Calculated properties

Within r2SCAN, hexagonal Ti$_3$Pb [P6$_3$/mmc] is found to have a volume per atom of 18.4 Å³ per atom. C15 ZrCr$_2$ was studied in RPBE, where its D(E) averaged from about 0.2 eV below to about 0.2 eV above E$_F$ equals 0.650 states/eV per atom. Experimentally, unstrained CuInSe2 (I-42d) has a volume of 24.24 Å³/atom (diffraction). orthorhombic copper indium diselenide [Pmn2$_1$] (+1% isotropic strain within the (010) plane) was studied in PBE, where its volume per atom equals 25.9 Å³ per atom. Within revPBE, monoclinic ZrTi$_2$NiSi$_4$ [Pm] is found to have a D(E) averaged from about 0.2 eV below to about 0.2 eV above E$_F$ of 0.624 states/eV per atom. Within PBEsol, fcc gold ((001) plane strained biaxially by -2.25%, remaining dimensions unchanged) is found to have a D(E) averaged from about 0.2 eV below to about 0.2 eV above E$_F$ of 0.276 states/eV per atom, a mean Fermi velocity ⟨v$_F$⟩ of 13.58 10⁵ m/s, a strain energy of 21.13 meV/atom and a direction-averaged in-plane stress σ$_{ip}$ (positive for tension) of -9.363 GPa. Within PBEsol, RuCo [P3m1] (+2% biaxial strain in the (0001) plane) is found to have a net magnetic moment μ of 0.56 μB/atom. Within PBEsol, monoclinic PtNi$_3$Al$_4$ [Pm] is found to have a mass per unit volume of 7.870 g/cm^3, a ⟨d$_{NN}$⟩ of 2.426 Å, a lattice parameter a of 5.056 Å, a lattice parameter b of 3.918 Å, a c lattice constant of 5.337 Å and a lattice angle β of the conventional cell of 107.0 deg. tetragonal TiVC$_2$ [P4/mmm] was studied in MACE-MPA-0 (machine-learned potential), where its bulk modulus B$_0$ equals 314 GPa. hexagonal ordered W$_{0.5}$Mo$_{0.5}$C [P6$_3$/mmc] (-1.5% isotropic strain within the (0001) plane) was studied in PET-OMat-S (machine-learned potential), where its strain energy equals 11.05 meV/atom and its direction-averaged in-plane stress σ$_{ip}$ (positive for tension) equals -11.56 GPa. hexagonal ordered Si$_{0.5}$Ge$_{0.5}$ [P$\bar{6}$m2] (+2.4% isotropic strain within the (10$\bar{1}$0) plane) was studied in CHGNet 0.3.0 (machine-learned potential), where its strain energy equals 5.845 meV/atom and its direction-averaged in-plane stress σ$_{ip}$ (positive for tension) equals 1.662 GPa. Within PBE+D3(BJ), trigonal NbW$_3$SSe$_7$ [P3m1] (under uniaxial strain of +1% in the [1$\bar{1}$00] direction) is found to have a lattice parameter a of 3.320 Å, a c lattice constant of 25.23 Å, a mass per unit volume of 8.529 g/cm^3, a ⟨d$_{NN}$⟩ of 2.529 Å, a distance from tungsten to the closest atom in its first coordination shell of 2.430 Å and a maximum first-shell bond length around tungsten of 2.555 Å. rhombohedral LuGa$_2$AlO$_6$ [R3] was studied in r2SCAN, where its lowest optical-branch frequency at the BZ center (negative for an imaginary mode) equals 142.2 1/cm.